compound  space group  expt.  theory  remark  result
IrHf2Si2  P4/mbm  -  anisotropic Eliashberg theory in r2SCAN  -  anisotropic Eliashberg T_c (r2SCAN) 0.1 K
WMgCa2O6  R3  WMgCa2O6 (P21/c): static permittivity = 18.37 (polycrystal, microwave dielectric measurement)  PBEsol  -  static k value 23.8
Sr2SmTaO6  P21/c  -  r2SCAN  4f levels left out  calculated bandgap 4.32 eV
TaGaBa2O6  Fm-3m  -  r2SCAN, averaged at 300 K  -  average effective mass of holes 2.03 mₑ